First-principles data

SrInClBr₂ (space group P2₁/m, no. 11) was studied in HSE06, where its volume per atom equals 36 Å³/atom.

NbCuSe₂ (space group P6₃mc, no. 186) was studied in PBEsol, where its volume per atom equals 18 Å³/atom.

ThCr2Si2-type ErFe₂Ge₂ (space group I4/mmm, no. 139) was studied in PBEsol, where its volume per atom equals 15 Å³/atom.

Within HSE06, Ga₂Al₃P₅ (space group Cm, no. 8) is found to have a volume per atom of 20 Å³/atom.

Within r²SCAN, Ta5Co (space group Cmmm) is found to have a volume per atom of 17 Å³/atom.

Ti4Ni3Ag5Al4 (space group P-43m) was studied in HSE06, where its volume per atom equals 15 Å³/atom.

Ca₂Pd₂TeSeO₁₂ (space group C2, no. 5) was studied in HISS, where its volume per atom equals 12 Å³/atom.

SmCsSe₂ (space group R3̄m, no. 166) was studied in HSE06, where its volume per atom equals 35 Å³/atom.

Y₅Ga₂Ge₂ (space group Cm, no. 8) was studied in HSE06, where its volume per atom equals 24 Å³/atom.

Within PBEsol, Ag₃Al₂GaS₆ (space group P31m, no. 157) is found to have a volume per atom of 18 Å³/atom.

TiV2Ru (space group F-43m) was studied in r²SCAN+SOC, where its volume per atom equals 14 Å³/atom.

Ag₅AuO₄ (space group C2/m, no. 12) was studied in PBEsol, where its volume per atom equals 16 Å³/atom.

YAu₂Ga₂ (space group P4/nmm, no. 129) was studied in PET-MAD-S 1.6 (machine-learned potential), where its volume per atom equals 20 Å³/atom.

Pt₃AgCu₄ (space group Pmm2, no. 25) was studied in optPBE-vdW, where its volume per atom equals 14 Å³/atom.

PS₂ (space group P3̄m1, no. 164) was studied in r²SCAN+D3(BJ), where its volume per atom equals 18 Å³/atom.

Within r²SCAN, In₂SnMoO₈ (space group Cmmm, no. 65) is found to have a volume per atom of 12 Å³/atom.

Within PBEsol, Ni₅Al (space group P6̄2m, no. 189) is found to have a volume per atom of 11 Å³/atom.

Within PBEsol, InAlGa₂P₃Sb (space group Pm, no. 6) is found to have a volume per atom of 24 Å³/atom.

Within PET-OMAD-S (machine-learned potential), Ag₂SiSe₃ (space group Cmc2₁, no. 36) is found to have a volume per atom of 24 Å³/atom.

BeSiP2 (space group I-42d) was studied in r²SCAN+D4, where its volume per atom equals 16 Å³/atom.

Bi2MoO6 (space group C2/m) was studied in PET-OMat-S+D3(BJ) (machine-learned potential), where its volume per atom equals 14 Å³/atom. In the lab, Bi2MoO6 (Pca21) shows a volume of 13.64 Å³/atom (diffraction).

Hf₂Zr₂GaSi (space group C2, no. 5) was studied in HISS, where its volume per atom equals 20 Å³/atom.

Within PBEsol, Rb₂MgMnF₆ (space group P4/mmm, no. 123) (remark: not the ground state) is found to have a volume per atom of 14 Å³/atom.

Within SevenNet-0 (machine-learned potential), ZrCoBC (space group P4/nmm) is found to have a volume per atom of 11 Å³/atom.

Within LDA, zincblende MgSe is found to have a volume per atom of 26 Å³/atom.

LaCsSTe (space group R3m, no. 160) was studied in r²SCAN+D4, where its volume per atom equals 38 Å³/atom.

Within PBEsol, Zr₂AlN MAX phase is found to have a volume per atom of 16 Å³/atom.

Within PBEsol, LiMgInO₃ (space group Imm2, no. 44) is found to have a volume per atom of 10 Å³/atom.

Nb₂MoNi (space group P4/mmm, no. 123) was studied in MACE-MPA-0 (machine-learned potential), where its volume per atom equals 16 Å³/atom.

Within r²SCAN, Au2HgSiSSe3 (space group Cm) is found to have a volume per atom of 25 Å³/atom.

Within PBEsol, MgLa2ZrO6 (space group P21/c) is found to have a volume per atom of 13 Å³/atom.

BaSrPtGe (space group R3m, no. 160) was studied in PBEsol, where its volume per atom equals 35 Å³/atom.